DFT results

Al2Pd (Fm-3m, No. 225), +2.4% biaxial strain parallel to (001) / DFT (r2SCAN) / atomic volume 17.5 Å³/atom
B4P3Sb (Amm2, No. 38), uniaxial strain ε = +0.75% along [100] / GFN1-xTB (tight binding) / atomic volume 13.2 Å³/atom
Cu2Nb (Immm, No. 71) / DFT (PBEsol) / atomic volume 13.5 Å³/atom
Sn2Pb3MgSe6 (C2/m, No. 12), under 4 GPa / DFT (r2SCAN) / atomic volume 25.6 Å³/atom
CaCu2SiSe4 (I-42m) / hybrid DFT (HSE06) / atomic volume 23.5 Å³/atom
V3Zr3C2N4 (P3m1, No. 156) / MACE-MPA-0 (machine-learned potential) / atomic volume 10.7 Å³/atom
1T-PtS2, under 6 GPa / DFT (LDA) / atomic volume 15.5 Å³/atom [observed: PtS2 (P-3m1) at ambient pressure: volume 18.26 Å³/atom (diffraction)]
Cd2Mg3Sr (P6/mmm, No. 191) / DFT (r2SCAN) / atomic volume 26.1 Å³/atom
AgMo3 (P2/m, No. 10) / DFT (r2SCAN) / atomic volume 16.0 Å³/atom
Ga3In2N4Sb (Imm2) / DFT (LDA) / atomic volume 16.2 Å³/atom
PtCr3Hf2 (R-3m, No. 166) / mBEEF / atomic volume 14.7 Å³/atom
InMoHf2 (P4/mmm, No. 123), under 4 GPa / r2SCAN-L / atomic volume 19.4 Å³/atom